DFT results

P substituting for In in AgInTe2 in I-42d (1 in 8) was studied in HSE12s, where its computed widest gap near the Fermi level equals 0.776 eV and its computed gap between filled and empty levels equals 0.776 eV. Measurements on undoped AgInTe2 (I-42d) find a band gap of 1.04 eV. A (100) thin film of MgZrSb (slab thickness of about 11 Å, indexed in the ordered cell, Mg atoms nearest the surface replaced with In) was studied in DFT-PBEsol, where its density of states within about 0.2 eV of the Fermi level equals 0.577 states/eV per atom.